crystal  symmetry  case  method  atomic volume [Å³ per atom]  measured
NiTiGeSi  Pm, #6  -  GGA-PBE  14.6  -
MoNa2O4  Fd-3m, #227  +2% isotropic strain within the (001) plane  GGA-PBEsol  13.8  unstrained MoNa2O4 (Fd-3m): volume 13.50 Å³/atom (298 K, diffraction)